Co2GeSi in P21, +2% uniaxial strain along [100]
functional: CHGNet 0.3.0+D3(BJ) (machine-learned potential)
volume: 11.3 Å³/atom

VFeC in P3m1, -0.8% uniaxial deformation along [0001]
functional: MACE-MPA-0 (machine-learned potential)
volume: 9.9 Å³/atom

zinc-blende SiGe in F-43m, +0.5% biaxial strain in the (001) plane
functional: GFN1-xTB (tight binding)
volume: 23.3 Å³/atom

ordered Hf₀.₅Ti₀.₅Si in Pmc2₁, -1.5% biaxial strain parallel to (001)
functional: CHGNet 0.3.0 (machine-learned potential)
volume: 16.0 Å³/atom

ZnMnO3 in R-3
functional: PBE+U
volume: 10.3 Å³/atom

LiF in Fm-3m
functional: GGA-PBEsol
volume: 8.1 Å³/atom
measured: volume 8.17 Å³/atom (diffraction)

pyrite-type PdSe₂, -1.5% biaxial strain parallel to (111)
functional: MACE-MPA-0 (machine-learned potential)
volume: 20.1 Å³/atom
measured: unstrained PdSe2 (Pbca): volume 21.20 Å³/atom (diffraction)

V2RuCoSi2 in R-3m, -0.5% biaxial strain in the (0001) plane
functional: GGA-PBEsol
volume: 14.2 Å³/atom